First-principles data

Task: estimate the DFT-PBEsol result for monoclinic Al9 Nb1 Ta1 Ti1 (Cm).
Answer: density 5.005 g/cm³, mean nearest-neighbor separation 2.696 Å, unit-cell edge length a 9.368 Å, b 3.819 Å, unit-cell parameter c 11.47 Å and lattice angle β of the conventional cell 114.1 °

Q: What does DFT-PBEsol give for HfSnO4 (P-421m)?
A: The unit-cell edge length a is 4.800 Å and the unit-cell parameter c is 6.441 Å.

Q: What does DFT-PBE give for MgCd2HgSe4 (Pmm2)?
A: The unit-cell edge length a is 4.370 Å, the b is 8.704 Å, the unit-cell parameter c is 6.159 Å, the density is 5.427 g/cm³, the mean nearest-neighbor separation is 2.645 Å and the average bond length from Cd to its 4 closest atoms is 2.684 Å.

Q: What does BLYP give for an isolated sheet of germanium monoxide (GeO)?
A: The ionization potential (IP) is 5.49 eV.

Task: estimate the optB88-vdW result for monoclinic S6 Ta2 W1 (Cm).
Answer: D(E) averaged from about 0.2 eV below to about 0.2 eV above E_F 0.540 states/eV per atom

Q: What does PBE+D3(BJ) give for an isolated sheet of trigonal S1 Te1 Ti1 (P3m1) (1 layer)?
A: The mean nearest-neighbor separation is 2.524 Å, the vertical distance between the top and bottom atoms is 3.162 Å and the unit-cell edge length a is 3.527 Å.

Q: What does MEAM (force field) give for the (110) facet of titanium nitride (TiN) (7.4 Å film)?
A: The surface energy γ is 2.49 J m-2.

Task: estimate the LAK result for orthorhombic Cs1 F1 K1 O3 P1 (Pnma).
Answer: m_e* 0.47 m_e

Task: estimate the DFT-PBE result for a (0001)-oriented ilmenite-type magnesium metastannate surface (R-3) (18.6 Å film).
Answer: EA 2.83 eV

Task: estimate the DFT-PBE result for a (100)-oriented MnP-type nickel monosilicide surface (10.4 Å film).
Answer: D(E) averaged from about 0.2 eV below to about 0.2 eV above E_F 0.398 states/eV per atom

Task: estimate the MACE-MPA-0 (machine-learned potential) result for orthorhombic Ge1 Pd1 Pt1 Si1 (Pmn2₁).
Answer: average volume per atom 15.8 Å³ per atom

Task: estimate the PET-OMAD-S (machine-learned potential) result for an Al-for-Si substitution (AlSi) (next to 2 Mo, 5 Si and 3 W) in monoclinic ordered W₀.₅Mo₀.₅Si₂ (P2₁/m) (1 in 16).
Answer: ΔE_sub 0.24 eV

Task: estimate the DFT-PBEsol result for a (001)-oriented film of indium (In) (about 7 Å thick, with Sb for the outermost In).
Answer: calculated band gap E_g 0.00 eV

Task: estimate the DFT-r2SCAN result for a neutral Cd vacancy (VCd) (next to 1 S and 3 Se) in trigonal ordered CdS₀.₅Se₀.₅ (P3m1) (36-atom cell, from the pure elements).
Answer: formation energy 3.92 eV

Q: What does DFT-PBE give for a (11-20)-oriented hexagonal As1 Pt1 surface (P6₃/mmc) (5.8 Å film) (remark: doubtful)?
A: The D(E) averaged from about 0.4 eV below to about 0.4 eV above E_F is 0.537 states/eV per atom.

Q: What does r2SCAN+D3(BJ) give for orthorhombic Al1 Bi1 In1 P1 (Pmm2)?
A: The D(E) averaged from about 0.4 eV below to about 0.4 eV above E_F is 0.051 states/eV per atom.

Q: What does rev-vdW-DF2 give for cubic Ag3 Au1 Mg4 (Im-3m)?
A: The D(E) averaged from about 0.4 eV below to about 0.4 eV above E_F is 0.286 states/eV per atom.

In experiments on NiGe (Pnma), a = 5.381, b = 3.428, c = 5.811 Å (diffraction, on the paper's own axes).
Task: estimate the DFT-r2SCAN result for orthorhombic NiGe (Pnma).
Answer: unit-cell edge length a 5.285 Å, b 3.461 Å, unit-cell parameter c 5.811 Å, density 8.206 g/cm³, mean nearest-neighbor separation 2.325 Å and shortest interatomic contact 2.325 Å

Task: estimate the PET-OMat-S (machine-learned potential) result for a neutral Sn vacancy (VSn) in zinc-blende Si₀.₅Sn₀.₅ (32-atom cell, Sn-rich).
Answer: formation energy 3.19 eV

Task: estimate the DFT-r2SCAN result for a (110)-oriented tetragonal C2 Nb1 Ti1 surface (P4/mmm) (4.4 Å film).
Answer: D(E) averaged from about 0.2 eV below to about 0.2 eV above E_F 0.340 states/eV per atom

As measured, bulk Y2BiO2 (I4/mmm) has a band gap of 0 eV (a metal, no gap).
Task: estimate the DFT-PBEsol result for the (101) surface of Y2BiO2 (I4/mmm) (11.1 Å film).
Answer: calculated band gap E_g 0.00 eV

Task: estimate the PBE+D3(BJ) result for orthorhombic Au3 Cu3 Sn2 (Amm2).
Answer: D(E) averaged from about 0.4 eV below to about 0.4 eV above E_F 0.275 states/eV per atom

Task: estimate the mBJ result for monoclinic Ge2 Lu1 O7 Y1 (C2).
Answer: m_e* 0.56 m_e

Task: estimate the PET-OMat-S (machine-learned potential) result for cubic As1 Li4 P3 Zn4 (P-43m).
Answer: incompressibility 57 GPa